DFT results

Calculations on SnCdLi2 (space group F-43m, no. 216) with MS0 yield a DOS near E_F (about ±0.2 eV) of 0.103 states/eV per atom.
Calculations on Ti4SnSiC2 (space group P-6m2) (+0.5% uniaxial strain along [11-20]) with r²SCAN yield an atomic volume of 13.9 A^3/atom.
Calculations on MnAs2O6 (space group P-31m, no. 162) (parallel spins) with PBEsol yield an atomic volume of 10.5 A^3/atom.
Calculations on Cr3Al (space group Pm-3n) with BEEF-vdW yield a ν (Hill average) of 0.257, a longitudinal wave speed c_L in a polycrystal of 7.696 km/s, an aggregate shear-wave velocity V_S of 4.400 km/s and a Θ_D (elastic) of 633.4 K.
Calculations on Nb5C4N (space group R-3m) with r²SCAN yield a DOS near E_F (about ±0.2 eV) of 0.372 states/eV per atom, a G_VRH of 196.8 GPa, an E_Hill of 486.9 GPa, a C11 of 575.9 GPa, a C12 of 157.2 GPa and a C13 of 196.2 GPa.
Calculations on In3Ag4 (space group I4/mmm, no. 139) with SOGGA (remark: doubtful) yield a DOS near E_F (about ±0.2 eV) of 0.265 states/eV per atom.
Calculations on PdTa3 (space group Pm-3n, no. 223) with PBEsol yield a lowest Γ-point phonon frequency excluding acoustic modes (imaginary reported as negative) of 84.74 cm⁻¹.
Calculations on Ca5S4Se (space group C2/m, no. 12) with HSE06 yield a heat of formation of -2.28 eV/atom.
With r²SCAN, we obtain for GaAlAg2S2Te2 (space group C2, no. 5) a heat of formation of -0.55 eV/atom.
Calculations on TaCu3S3Te (space group R3m, no. 160) (+2% axial strain along [1-100] at fixed cross-section) with SCAN+rVV10 yield a m_h* (harmonic average over directions) of 0.661 m_e.
With HSEsol, we obtain for In2CuLiSe4 (space group I-42m, no. 121) a computed energy gap of 1.22 eV. Experiment gives In2CuLiSe4 (alloy, I-42d) a band gap of 1.5 eV.
With r²SCAN, we obtain for Al5InPSb5 (space group P3m1, no. 156) a G_VRH of 31.08 GPa, an E_Hill of 78.85 GPa, a C11 of 101.2 GPa, a C12 of 36.56 GPa and a C13 of 29.91 GPa.
Calculations on FeRbCl3 (space group Pm-3m, no. 221) (ε_[001] = +0.75%, uniaxial) with r²SCAN (remark: doubtful: the cell isn't fully relaxed) yield a net magnetic moment μ of 0.00 μ_B/atom.
With PBEsol, we obtain for Ru6FeW (space group P4/mmm, no. 123) (+1.12% [001]/[110] shear strain) (remark: not the ground state) a DOS near E_F (about ±0.4 eV) of 1.124 states/eV per atom, a maximum atom-resolved spin moment of 1.762 Bohr magnetons, a strain energy of 1.130 meV atom⁻¹ and a shear stress of 2.417 GPa.
With PBEsol, we obtain for a 2D sheet of BiSb3SeTe5 (uniaxially strained in-plane by +4%, normal to a shortest lattice vector) (remark: doubtful) an ionization potential (IP) of 4.98 eV.
Calculations on Cu3AsSe3 (space group R3c, no. 161) with r²SCAN yield a ρ_calc of 6.169 g cm⁻³, a mean NN distance of 2.428 Å, a unit cell dimension a of 10.90 Å, a unit-cell parameter c of 7.886 Å and a mean Cu-site bond distance (CN = 3) of 2.451 Å. In experiments on Cu3AsSe3 (mgriite, Fd-3m), the density is 4.9 g/cm³ (calculated from X-ray cell).